Computed values

We ran GW (G₀W₀@PBE) on cubic GaN (under biaxial strain of +0.75% in the (001) plane) and found that its calculated Eg (direct) is 2.513 eV. Experiment gives unstrained GaN (zincblende, F-43m) a band gap of 3.3 eV (0 K, direct).
We ran r2SCAN on perovskite SrBiO3 (under biaxial strain of +4.5% in the (001) plane) and found that its calculated Eg (direct) is 1.098 eV.
When stishovite (SiO2) (P42/mnm) is calculated with HSE06@PBE, the calculated Eg (direct) is 7.310 eV. Experimentally, SiO2 (P42/mnm) has an optical gap of 8.75 eV (single crystal, 290 K, optical absorption threshold).
When SnZnTe2 (P-6m2) is calculated with PW91, the calculated Eg (direct) is 0.890 eV.